Simulation summary

Ag1 Cu1 Se4 Si1 Zn1 (I4̄, No. 82) was studied in PET-OMat-S (machine-learned potential) (remark: without LO-TO splitting), where its maximum zone-center phonon frequency (no LO-TO splitting) equals 380 1/cm.
In the lab, unstrained SiS2 (bulk chain structure of edge-sharing tetrahedra, Ibam) shows a highest zone-centre phonon of 630 cm⁻¹ (Raman). tetragonal silicon(IV) sulfide (I4̄2d, No. 122) ((001) plane strained biaxially by +1.6%, remaining dimensions unchanged) was studied in GGA-PBEsol (remark: without LO-TO splitting), where its maximum zone-center phonon frequency (no LO-TO splitting) equals 535 1/cm.